PBE+D3(BJ) predicts that WMoSe2Te2 [P-6m2] has a formation energy of -0.35 eV/atom. PBEsol gives Zr₂CN [P4/mmm, No. 123] (under biaxial strain of -2.4% in the (001) plane) a density of states within about 0.2 eV of the Fermi level of 0.249 states/eV per atom and a mean Fermi velocity of 8.049 10⁵ m/s. PBE predicts that Al4C2Ge [R3m] (at 8 GPa) has a calculated band gap of 0.00 eV. revPBE gives GeSiO₄ [F4̄3m, No. 216] (remark: doubtful) a hole mass (harmonic mean over directions) of 1.583 m_e. LDA predicts that Hg4Sn2S5Te [P3m1] (at 2 GPa) has a volume of 21.2 Å³/atom. HSE06@PBE predicts that a sheet of As2S3 (+2% uniaxial strain in its plane, at right angles to a shortest lattice vector, other dimensions held) has an ionization energy of 6.34 eV. LDA predicts that strontium ruthenium titanium oxide (Sr₂RuTiO₆) [P4/mmm, No. 123] (+1.6% (001) biaxial strain, out-of-plane dimension fixed) has a density of states within about 0.2 eV of the Fermi level of 0.427 states/eV per atom and a spin polarisation near the Fermi level of 5.69 %. r2SCAN predicts that TaSi3C4 [P3m1] (remark: doubtful: it includes the strain energy of another functional's geometry) has a formation energy of -0.14 eV/atom. PBE predicts that Ni₃Cu₃Sn₂ intermetallic [R3̄m, No. 166] (at 15 GPa) has a calculated band gap of 0.00 eV. HSE06 gives zinc-blende BP [F4̄3m, No. 216] (under biaxial strain of +2.25% in the (001) plane) a calculated smallest direct gap of 3.951 eV. Measurements on BP (F-43m) find a smallest direct gap of 4.25 eV (film, photo- and electroreflectance). GW (G₀W₀@PBE) gives ε-GaSe a calculated band gap of 1.61 eV. Measurements on it find a band gap of 2.1 eV (layered bulk, photoluminescence). PBE predicts that scandium lanthanum aluminum oxide (Sc₂LaAlO₆) [R3, No. 146] (at 6 GPa) (remark: doubtful) has a mean electron effective mass of 1.34 m_e. rVV10 predicts that Sn2SSe [Pmn21] (at 1.5 GPa) has a calculated band gap of 0.60 eV. GW (G₀W₀@PBEsol) gives galena (PbS) (uniaxial [001] strain of +1.6%) a calculated band gap of 0.79 eV. As measured, unstrained PbS (Fm-3m) has a band gap of 0.41 eV (bulk). PBE+U predicts that LaBCrO5 [P31] has a net magnetic moment of 0.25 μB/atom. PBE+U gives potassium chromium niobium oxide (KCr₃NbO₉) [Pmn2₁, No. 31] a largest spin moment on one atom of 2.440 μB.